## monoclinic MnMo$_{2}$Te$_{4}$ (C2/m), double counting: following, kelvin: 600
r²SCAN+DMFT at 600 K results
smaller of the magnetic-ion shares of the valence and conduction band edge states in DMFT, taken as 0 when no gap exists or a wide band sets it: 0.00 %

## rhombohedral Tl$_{2}$PbS$_{2}$ (R$\bar{3}$m)
hybrid DFT (HSE06) results
computed direct gap E$_{g}$^dir: 0.63 eV
computed E$_{g}$^SOC: 0.26 eV

## InTi7O16 (Immm)
r²SCANh results
average volume per atom: 11 Å³ per atom

## orthorhombic RbAg$_{3}$Al$_{2}$ (Cmcm), interstitial boron atom
DFT (r2SCAN) results
change in total magnetic moment of the cell on adding one B atom: 0.00 Bohr magnetons

## Li8Ta7MoO24 (Cm)
DFT (r2SCAN) results
bulk modulus: 79 GPa

## tetragonal Pd$_{3}$Pt$_{2}$ (I4/mmm)
DFT-PBEsol results
average volume per atom: 15 Å³ per atom

## tetragonal Ca$_{5}$Pd$_{2}$Sb (I4/mcm)
DFT (r2SCAN) results
net spin moment: 0.0 μB per atom

## tetragonal Ru$_{4}$ZnP$_{2}$(110) surface (I4/mmm), slab: large
DFT (r2SCAN) results
E$_{ads}$ of H$_{2}$O (r2SCAN): -0.49 eV
E$_{ads}$ of NH$_{3}$ (r2SCAN): -0.96 eV
r2SCAN adsorption energy difference (H$_{2}$O minus NH$_{3}$): 0.471 eV

## trigonal Sc$_{9}$Mg$_{3}$O$_{2}$ (P$\bar{3}$m1)
DFT (r2SCAN) results
shear modulus: 50 GPa
Young's modulus: 122 GPa

## rhombohedral Pb$_{2}$SeS (R$\bar{3}$m)
G0W0 with spin-orbit coupling results
computed bandgap energy: 0.3 eV
experimental value: PbS0.5Se0.5 (alloy, Fm-3m): band gap = 0.33 eV (300 K)

## monoclinic BaBe(PO$_{4}$)F(010) surface (Cc)
HSE06, as a correction to r²SCAN+rVV10 results
HSE06 ionization potential: 8.50 eV
EA (HSE06): 0.26 eV

## CsGaSe$_{2}$-mC16
r²SCAN+rVV10 results
bulk modulus: 17 GPa

## tetragonal Ge$_{3}$Si (P$\bar{4}$m2), temperature: 300, carriers: holes, doping: 19
DFT (r2SCAN) results
μ$_{h}$ (AMSET, 300 K, second-best axis): 4695 cm²/(V s)
Fröhlich scattering fraction for holes in the impurity-free crystal at 300 K: 0.00 %
polar optical phonon scattering rate of holes in the pure crystal at 300 K: 0 per ps
μ$_{h}$ (p = 10¹⁹ cm⁻³, 300 K, AMSET): 418 cm²/(V s)
AMSET electrical conductivity at 300 K for a hole concentration of 10¹⁹ cm⁻³: 670 S/cm
doping-optimised p-type AMSET power factor along the most favourable axis at 300 K: 52.3 μW/(cm K²)

## V2Pt3 (Immm)
DFT (r2SCAN) results
shear modulus: 118 GPa
Young's modulus: 302 GPa

## orthorhombic InBaF₅ (No. 19)
DFT (r2SCAN) results
bulk modulus: 67 GPa

## PtBiSb (P213), (100) surface
DFT (r2SCAN) results
molecular H$_{2}$O adsorption energy (DFT, r2SCAN): -0.22 eV